According to HSE, Ti2HfC (P6_3/mmc) (remark: without LO-TO splitting) has a highest optical phonon frequency at Γ of 617 cm^-1.
At the GGA-PBEsol level, Ba2ScTaO6 (P4/mmm) (remark: without LO-TO splitting) shows a highest optical phonon frequency at Γ of 751 cm^-1.
According to mTASK, Fe2PtAu3Ir2 (Pmmm) has a DOS near E_F (about ±0.2 eV) of 0.566 states/eV per atom, a DOS spin polarization near E_F of -42.30 % and a maximum site-projected spin moment of 3.702 Bohr magnetons.
According to r²SCAN+rVV10, Ru2As3Bi (Pm) (remark: doubtful: it includes the strain energy of another functional's geometry) has a ΔH_f of -0.3 eV per atom.
At the r²SCAN level, tetragonal TaRu shows a cell parameter a of 3.049 angstrom, a c of 3.397 angstrom, a crystallographic density D_x of 14.83 g cm⁻³, a mean nearest-neighbour (NN) spacing of 2.744 angstrom, a minimum first-shell coordination distance d_min of Ta of 2.744 angstrom and a longest center-to-vertex distance in the Ta coordination polyhedron of 3.397 angstrom. Measurements on it find a = 3.155, c = 3.206 Å (diffraction) and a density of 14.83 g/cm³ (L1_0).
According to DFT-LDA, BaAu3Cu2 (P6/mmm) has a DOS near E_F (about ±0.2 eV) of 0.457 states/eV per atom.
According to GGA-PBEsol, UCu2Si2 (P4/nmm) (+1% biaxial strain parallel to (100)) has a c of 9.619 angstrom, a crystallographic density D_x of 9.118 g cm⁻³, a mean nearest-neighbour (NN) spacing of 2.463 angstrom, a minimum first-shell coordination distance d_min of U of 3.031 angstrom, a longest center-to-vertex distance in the U coordination polyhedron of 3.161 angstrom and a (100) out-of-plane strain of -1.034 %.
At the r²SCAN+rVV10 level, PbNb2O2F8 (P-1) shows a ΔH_f of -3.1 eV per atom.
At the SevenNet-0 (machine-learned potential) level, Zr6CN5 (C2/m) (+1% [010] uniaxial strain) shows an atomic volume of 12 Å^3/atom.
At the PET-OMat-S (machine-learned potential) level, TiAl5TaRe2 (Cm) shows a bulk elastic modulus of 149 GPa.
At the r²SCAN level, In2B2Al3As7 (R3m) (-1% biaxial strain parallel to (0001)) shows a (0001) out-of-plane strain of 0.478 %.
According to PET-OMat-S (machine-learned potential), SrMnCdP (P4/nmm) has an atomic volume of 23 Å^3/atom.